DFT results

triclinic V2MoO8 [P1], P1 configuration | DFT-PBEsol (remark: doubtful: a label or description may not fit the structure that was computed) | calculated band gap 1.09 eV
monoclinic CaSnCl4 [C2/m] | DFT-HSE06 | calculated band gap 3.83 eV
Sc2LiAgTe4 [Ima2] | r2SCAN0 | calculated band gap 1.90 eV
hexagonal Na2Ga2GeSn [P-6m2] | DFT-HSE06 | calculated band gap 0.00 eV
rhombohedral PtP [R-3m], -4.5% biaxial strain parallel to (0001) | optB88-vdW | calculated band gap 0.00 eV
tetragonal VW7 [P4/mmm] | HSE12 | calculated band gap 0.00 eV
tetragonal La2Pd3CuSi4 [P-4m2] | PBEsol+DMFT | calculated band gap 0.00 eV
monoclinic UCu2P2O10 [C2/m], +1% biaxial strain parallel to (010) | DFT-r2SCAN | calculated band gap 1.49 eV
monoclinic zirconium(IV) molybdate [C2/m] | RS-DDH | calculated band gap 4.85 eV
trigonal InBN2 [P3m1], with the lattice vectors of GaBN2 | DFT-HSE06 | calculated band gap 2.89 eV
rhombohedral indium gallium zinc oxide [R3m], [11-20]–[1-100] shear strain: +1.5% | DFT-HSE06 | calculated band gap 2.99 eV [measured: unstrained InGaZnO4 (phase not stated): band gap = 3.4 eV]
Zr6Pb2O [P-3m1] | DFT-PBEsol | calculated band gap 0.00 eV
tetragonal Sc5GaN6 [P4/mmm] | PBEsol0 | calculated band gap 1.73 eV
orthorhombic Co3GeSi [Cmcm], without spin polarization | DFT-r2SCAN | calculated band gap 0.00 eV
trigonal VNb2CN2 [P-3m1], with the lattice vectors of TaNb2CN2 | LDA (VWN) | calculated band gap 0.00 eV
Ba2HfSTe2Se [Immm], +1.6% biaxial strain in the (010) plane, other dimensions held | M11 | calculated band gap 5.46 eV
cubic SrGa6 [Pm-3m], with the lattice vectors of KGa6 | DFT-HSE06 | calculated band gap 0.00 eV
HgZn3STe3 [R3m], +1.5% biaxial strain in the (0001) plane | DFT-HSE06 | calculated band gap 0.63 eV
cubic Cs2SiH6 [Fm-3m] | BLYP | calculated band gap 2.43 eV
Ni3Pt4Cu [P4/mmm] | HSE03 | calculated band gap 0.00 eV
hexagonal lanthanum(III) fluoride [P6_3/mmc], ε_[0001] = -1%, uniaxial | DFT-HSE06 | calculated band gap 9.61 eV [measured: unstrained LaF3 (P-3c1): optical gap = 10.1 eV (295 K, synchrotron VUV absorption edge)]
cubic Laves phase TaCr2 | MN12-SX | calculated band gap 0.00 eV
trigonal ZrNbGaC [P3m1], ordered P3m1 structure with 33% unlike-atom pairs | SG4 | calculated band gap 0.00 eV
monoclinic TaNiSi3 [P2/m] | DFT-HSE06 | calculated band gap 0.00 eV